Task: estimate the HSE06@PBE result for a neutral cadmium self-interstitial (Cd_i) in CdZnSSe (No. 156) (under +1% of biaxial strain in the (0001) plane (on the ordered crystal's own axes), 36-atom cell).
Answer: calculated widest gap near the Fermi level 1.095 eV
In experiments on Cd0.5Zn0.5S0.5Se0.5 (wurtzite, P63mc), the band gap is 2.45 eV (film, 300 K, optical transmission).

Q: What does DFT (PBEsol) give for copper antimony disulphide (No. 62)?
A: The calculated widest gap near the Fermi level is 0.630 eV and the calculated gap between filled and empty levels is 0.630 eV.
In the lab, it shows an optical gap of 1.5 eV (surface oxidised to antimony oxide, optical measurements).

Q: What does PBE0 give for MoSeTe (No. 51)?
A: The calculated widest gap near the Fermi level is 1.733 eV and the calculated gap between filled and empty levels is 1.733 eV.

Task: estimate the DFT (r2SCAN) result for a carbon-for-nitrogen substitution (C_N) (site 1 of 5) in GaB4N5 (No. 160) (6.67% C) (remark: doubtful).
Answer: calculated widest gap near the Fermi level 1.824 eV

Task: estimate the DFT (PBE) result for Li5TaO5 (No. 12).
Answer: calculated widest gap near the Fermi level 3.787 eV and calculated gap between filled and empty levels 3.787 eV

Q: What does DFT (PBE) give for CdZnTe2 (No. 156)?
A: The calculated widest gap near the Fermi level is 0.660 eV and the calculated gap between filled and empty levels is 0.660 eV.

Q: What does HSE06@PBE give for caesium tetrabromozincate (No. 62)?
A: The calculated widest gap near the Fermi level is 4.960 eV and the calculated gap between filled and empty levels is 4.960 eV.

Task: estimate the DFT (r2SCAN) result for rhombohedral tetraaluminium tricarbide (under -1.5% of biaxial strain in the (0001) plane).
Answer: calculated widest gap near the Fermi level 1.671 eV and calculated gap between filled and empty levels 1.671 eV
In experiments on unstrained Al4C3 (R-3m), the band gap is 2.3 eV (single crystal, optical absorption).

Q: What does DFT (PBE) give for a gallium-for-zinc substitution (Ga_Zn) in hexagonal zinc telluride (No. 186) (under +1% of biaxial strain in the (0001) plane, 12.5% Ga)?
A: The calculated widest gap near the Fermi level is 0.479 eV and the calculated gap between filled and empty levels is 0.000 eV.
Measurements on ZnTe (P63mc) find a band gap of 2.3 eV (nanostructure, micro-photoluminescence of single nanowires at room temperature).

Task: estimate the PBE+D3(BJ) result for TiSnS4 (No. 156).
Answer: calculated widest gap near the Fermi level 0.382 eV and calculated gap between filled and empty levels 0.382 eV

Task: estimate the DFT (LDA) result for a bismuth-for-tellurium substitution (Bi_Te) in Ge4SSe2Te (No. 6) (1 in 4).
Answer: calculated widest gap near the Fermi level 0.440 eV and calculated gap between filled and empty levels 0.000 eV

Q: What does PBE+D3(BJ) give for neutral phosphorus on the aluminum site (P_Al) in InAlPSb (No. 25) (32-atom cell)?
A: The calculated widest gap near the Fermi level is 0.277 eV and the calculated gap between filled and empty levels is 0.277 eV.